* ordered Ga$_{0.5}$Al$_{0.5}$N [No. 59], under +3% shear between [010] and [001]: hybrid DFT (HSE06) theoretical band gap 3.49 eV
* Ga1 N3 Sc2 [No. 71], in the Sc$_2$AlN$_3$ lattice: DFT (LDA) theoretical band gap 0.68 eV
* ordered Cd$_{0.4}$Hg$_{0.4}$Zn$_{0.2}$Se [No. 160], (10-10) plane strained biaxially by +2.4%, remaining dimensions unchanged: r2SCAN0 (remark: doubtful: the step to a band edge, which was taken from another method's bands, may not hold here) theoretical band gap 1.27 eV
* ordered Cd$_{0.2}$Hg$_{0.8}$Te [No. 119]: AM05 theoretical band gap 0.00 eV [experiment: Cd0.2Hg0.8Te (alloy, F-43m): band gap 0.15 eV (295 K, standard empirical value)]